{"compound": "FeB-type HfSi", "space_group": "Pnma", "system": "Nb substituting for Hf, 12.5% Nb", "method": "PBEsol", "density of states within about 0.4 eV of the Fermi level [states/eV per atom]": 0.317}
{"compound": "monoclinic MoAlB", "space_group": "C2/c", "system": "manganese dopant on a molybdenum site (Mn_{Mo}), 1 in every 10 substituted", "method": "WC", "density of states within about 0.4 eV of the Fermi level [states/eV per atom]": 0.290, "spin polarisation near the Fermi level [%]": 16.74, "largest spin moment on one atom [μB]": 1.443}
{"compound": "Mo3S4Te2", "space_group": "Cm", "system": "sheet, 2 layers", "method": "PBE+D3(BJ)", "remark": "doubtful", "electron affinity [eV]": 3.37}
{"compound": "gallium arsenide", "method": "PBEsol", "volume [Å³/atom]": 22.7, "measured": "volume = 22.59 Å³/atom (diffraction)"}
{"compound": "trigonal SnGe2Se2Te", "space_group": "P3m1", "method": "PBE", "remark": "doubtful", "hole mass (harmonic mean over directions) [m_e]": 0.237}
{"compound": "cubic B4SbAs3", "space_group": "P-43m", "method": "PBEsol", "bulk modulus [GPa]": 129}
{"compound": "rhombohedral TiTa3C3", "space_group": "R3m", "system": "(11-20) face, 4.6-Å-thick slab", "method": "PBE", "remark": "doubtful: it includes the strain energy of another functional's geometry", "surface energy [J/m2]": 3.55}
{"compound": "GeSb2Se2Te2", "system": "phosphorus dopant on a tellurium site (P_{Te}) (site 1 of 2) in a sheet, 1 in every 8 substituted", "method": "LDA", "remark": "doubtful", "net spin moment of the cell [μB]": 0.000, "largest spin moment on one atom [μB]": 0.000}
{"compound": "SnBi", "system": "(001) film, approx. thickness 10 Å, Al instead of the outermost Sn", "method": "LDA", "remark": "doubtful", "density of states within about 0.2 eV of the Fermi level [states/eV per atom]": 0.547}
{"compound": "calcite-type indium borate", "space_group": "R-3c", "system": "nitrogen dopant on an oxygen site (N_{O}), 1 in every 24 substituted", "method": "PBEsol", "net spin moment of the cell [μB]": 1, "largest spin moment on one atom [μB]": 0.410}
{"compound": "chalcopyrite GaAlP2", "system": "(110) face, 5.8-Å-thick slab", "method": "PBEsol", "surface energy [J/m2]": 1.00}
{"compound": "monoclinic indium monoselenide", "space_group": "C2/m", "method": "PET-OMAD-S+D3(BJ) (machine-learned potential)", "remark": "doubtful: it relaxed to a cell whose proportions differ from the given one's by over 8%", "energy of formation [eV/atom]": -0.46, "measured": "InSe (phase not stated): formation enthalpy = -28 kcal/mol (298 K)"}
{"compound": "cubic Na3AgLi4S4", "space_group": "P-43m", "method": "SCAN", "remark": "doubtful: it includes the strain energy of another functional's geometry", "energy of mixing from NaLiS and AgLiS in the F-43m structure [meV/atom]": 4.316}
{"compound": "WMo6", "space_group": "C2/m", "system": "(100) surface, 9.0 Å film", "method": "PBE", "surface energy [J/m2]": 2.93}
{"compound": "trigonal Fe3Co3NiPd2", "space_group": "P31m", "system": "(10-10) face, 11.5-Å-thick slab", "method": "PBEsol", "mean distance to the nearest neighbour [Å]": 2.419, "distance between the film's outermost nuclei [Å]": 10.48, "shortest distance between two atoms [Å]": 2.288}
{"compound": "orthorhombic antimony phosphide", "space_group": "Aem2", "system": "sheet, layer count 4", "method": "PBE+D3(BJ)", "mean distance to the nearest neighbour [Å]": 2.463, "height between the outermost atoms [Å]": 18.34, "mean spacing of the layers [Å]": 5.284}
{"compound": "sinoite (disilicon dinitride oxide)", "system": "(110) face, 9.4-Å-thick slab", "method": "PBEsol", "electron affinity [eV]": 3.13}
{"compound": "monoclinic InAlGa2S6", "space_group": "Cm", "method": "PBEsol", "energy of formation [eV/atom]": -0.74}
{"compound": "trigonal AgCuCl2", "space_group": "P3m1", "method": "PBE+D3", "calculated band gap [eV]": 0.32}
{"compound": "hexagonal ThRu3B2", "space_group": "P6/mmm", "system": "neutral ruthenium vacancy defect (v_{Ru}), 36-site supercell", "method": "PBEsol", "density of states within about 0.4 eV of the Fermi level [states/eV per atom]": 0.661}
{"compound": "orthorhombic IrSbTe", "space_group": "Pca21", "method": "PBE", "remark": "doubtful: it includes the strain energy of another functional's geometry", "energy of formation [eV/atom]": -0.40}
{"compound": "orthorhombic CsKPdCl4", "space_group": "Imma", "method": "PBEsol", "mean distance from K to its 8 nearest neighbours [Å]": 3.299}
{"compound": "chalcopyrite ZnSiP2", "space_group": "I-42d", "system": "(110) surface, 5.7 Å film", "method": "PBE", "remark": "doubtful: it includes the strain energy of another functional's geometry", "surface energy [J/m2]": 0.85}
{"compound": "hexagonal NbSiC2", "space_group": "P63mc", "method": "TPSS", "density of states within about 0.4 eV of the Fermi level [states/eV per atom]": 0.386}
{"compound": "tetragonal hafnium silicate", "space_group": "P-421m", "system": "(100) face, 9.0-Å-thick slab", "method": "HSE06", "calculated smallest direct gap [eV]": 6.422}
{"compound": "monoclinic CoNiB2", "space_group": "P21/m", "method": "SevenNet-l3i5 (machine-learned potential)", "energy of formation [eV/atom]": -0.32}
{"compound": "orthorhombic sodium telluride", "space_group": "Pnma", "method": "r2SCAN", "calculated band gap [eV]": 2.29}
{"compound": "GeSiO4", "space_group": "Cmmm", "system": "(010) surface, 12.3 Å film", "method": "HSE06@PBE", "calculated band gap [eV]": 4.20}
{"compound": "orthorhombic PbSnSTe", "space_group": "Pmmn", "system": "(100) face, 6.5-Å-thick slab", "method": "PBEsol", "work function [eV]": 4.10}
{"compound": "Pb4SiGe", "space_group": "P4/mmm", "system": "(101) surface, 4.1 Å film", "method": "PBE", "mean distance to the nearest neighbour [Å]": 2.818, "distance between the film's outermost nuclei [Å]": 2.270, "shortest distance between two atoms [Å]": 2.763}
{"compound": "trigonal Ge3Si5", "space_group": "P3m1", "method": "PBEsol", "lattice constant a [Å]": 3.893, "lattice constant c [Å]": 12.85}
{"compound": "GaAl3As3Bi", "space_group": "R3m", "system": "Sn substituting for Ga, 1 in 4", "method": "LAK", "remark": "doubtful: it includes the strain energy of another functional's geometry", "substitution energy [eV]": 1.60}